Simulation summary

At the r²SCAN level, rhombohedral indium nickel fluoride InNiF6 [R-3, No. 148] shows a maximum local spin moment of 2.248 Bohr magnetons.

According to r2SCAN+rVV10, LaFe3B4O12 [R32] (remark: not the ground state) has a maximum local spin moment of 4.093 Bohr magnetons.

At the HSE level, rhombohedral Y2Fe17N3 [R-3m, No. 166] shows a maximum local spin moment of 3.234 Bohr magnetons.

According to HSE, monoclinic K2IrCl2Br4 [C2/m, No. 12] has a maximum local spin moment of 0.669 Bohr magnetons.

According to r²SCAN, RbMnCl3 [Pm-3m] has a maximum local spin moment of 4.434 Bohr magnetons. Experimentally, RbMnCl3 (phase not stated) has an ordered moment of 3.9 μB (for Mn, 4.2 K, from (100)+(003)+(101) magnetic lines, neutron diffraction).

According to LDA+U, cubic strontium chromium niobium oxide Sr2CrNbO6 [Fm-3m, No. 225] (remark: not the ground state) has a maximum local spin moment of 2.712 Bohr magnetons.

According to HLE17, Cs2IrPdO6 [P-3m1] (remark: not the ground state) has a maximum local spin moment of 1.416 Bohr magnetons.

At the r²SCAN level, Ge substituting for As in BaTa2As2O11 [R-3m] (12.5% Ge) (remark: doubtful: the cell's symmetry or starting geometry may have kept it from a lower structure) shows a maximum local spin moment of 0.477 Bohr magnetons.

At the DFT-LDA level, trigonal cesium magnesium chromium hydride Cs2MgCrH6 [P-3m1, No. 164] shows a maximum local spin moment of 1.785 Bohr magnetons.

According to TASK, monoclinic lithium uranium bromide Li2UBr6 [C2/m, No. 12] has a maximum local spin moment of 2.157 Bohr magnetons.

According to LDA+U, hexagonal nickel molybdenum oxide Ni2Mo3O8 [P63mc, No. 186] has a maximum local spin moment of 1.714 Bohr magnetons. Experimentally, Ni2Mo3O8 (P63mc) has an ordered moment of 1.1 μB (hexagonal, polar honeycomb M2Mo3O8 type, single crystal, for Ni, 2 K, single-crystal neutron diffraction).

At the sX-LDA level, orthorhombic MnSbS2Cl [Pnma, No. 62] (remark: not the ground state) shows a maximum local spin moment of 4.687 Bohr magnetons.

At the HSE12s level, NbWCrN3 [Cm] shows a maximum local spin moment of 3.078 Bohr magnetons.

According to RS-DDH, Mo substituting for Al in zinc-blende AlP [F-43m] (1 in 27) has a maximum local spin moment of 0.802 Bohr magnetons.

According to HSE, Ba2SrMnS4O2 [I4/mmm] has a maximum local spin moment of 2.579 Bohr magnetons.

At the GGA-PBEsol level, the monoclinic calcium manganese fluoride CaMnF6(010) surface [C2/m, No. 12] (14.3-Å-thick slab) shows a maximum local spin moment of 2.475 Bohr magnetons.

According to mBEEF, hexagonal cesium vanadium iodide CsVI3 [P63/mmc, No. 194] (remark: not the ground state) has a maximum local spin moment of 2.703 Bohr magnetons. In the lab, it shows an ordered moment of 1.64 μB (CsNiCl3 type, for V, neutron diffraction).

According to HISS, the (11-20) surface of KMnSbI6 [P312] (7.6 Å film) (remark: doubtful: the result may have an error that comes from the set-up or the analysis) has a maximum local spin moment of 4.651 Bohr magnetons.

According to HSE, rhombohedral La3Mn2Sb3O14 [R-3m, No. 166] has a maximum local spin moment of 4.587 Bohr magnetons.

According to HSE, rhombohedral calcium zinc ruthenium oxide CaZn3RuO6 [R-3c, No. 167] has a maximum local spin moment of 1.662 Bohr magnetons.

At the r2SCAN+rVV10 level, tetragonal manganese tin telluride MnSn4Te5 [I4, No. 79] (remark: not the ground state) shows a maximum local spin moment of 4.584 Bohr magnetons.

According to HSE, W substituting for Sr (5-fold site) in Sr5O4 [I4/m] (1 in 20) (remark: doubtful: differences from other cells or methods may come from unequal k-meshes, smearings or other settings) has a maximum local spin moment of 2.309 Bohr magnetons.

At the TM level, a neutral O vacancy (next to 1 Mo) in TiV2MoO10 [P4] (28-atom cell) (remark: doubtful: differences from other cells or methods may come from unequal k-meshes, smearings or other settings) shows a maximum local spin moment of 1.227 Bohr magnetons.

At the r²SCAN level, the trigonal barium vanadium ruthenium oxide BaVRuO6(11-20) surface [P312, No. 149] (7.7-Å-thick slab) (remark: not the ground state) shows a maximum local spin moment of 1.230 Bohr magnetons.

At the GGA-PBEsol level, Cr replacing Si (Cr_Si) in orthorhombic magnesium orthosilicate (Mg2SiO4) [Cmc21, No. 36] (1 of 6 replaced) (remark: doubtful: two programs disagree under PBEsol) shows a maximum local spin moment of 1.688 Bohr magnetons.

According to r2SCAN+D3(BJ), a neutral Nb-on-Al antisite in AlNbO4 [C2/c] (24-atom cell) (remark: doubtful: the result may have an error that comes from the set-up or the analysis) has a maximum local spin moment of 0.368 Bohr magnetons.

According to HSE, Sr2NiMoO6 [Fm-3m] has a maximum local spin moment of 1.714 Bohr magnetons. Experimentally, Sr2NiMoO6 (I4/m) has an ordered moment of 1.88 μB (for Ni, 20 K, neutron powder diffraction).

At the r²SCAN level, the (11-20) surface of Cs2NaMnH6 [P-3m1] (12.4 Å film) shows a maximum local spin moment of 1.720 Bohr magnetons.

At the TM level, tetragonal GdBi2O4Cl [P4/mmm, No. 123] shows a maximum local spin moment of 6.746 Bohr magnetons.

According to r2SCAN+D3(BJ)-ATM, W replacing Ge (W_Ge) in stannite copper zinc germanium sulfide (1 of 4 replaced) (remark: doubtful: differences from other cells or methods may come from unequal k-meshes, smearings or other settings) has a maximum local spin moment of 1.088 Bohr magnetons.

At the r²SCAN level, tetragonal barium iridium oxide Ba2IrO4 [P4/mmm, No. 123] (remark: not the ground state) shows a maximum local spin moment of 1.355 Bohr magnetons. Measurements on Ba2IrO4 (I4/mmm) find an ordered moment of 0.34 μB (for Ir, muon spin rotation).

According to HSE03, an isolated sheet of monoclinic zinc molybdenum fluoride ZnMoF6 [C2/m, No. 12] (1L nanosheet) has a maximum local spin moment of 1.745 Bohr magnetons.